Benchmark for ortho-II Ba4Y2Cu6O13

Volume. Calculations give 13.92 Å³/atom with r2SCAN meta-GGA. In the lab it is 14.02 Å³/atom (diffraction) and 13.92 Å³/atom (diffraction).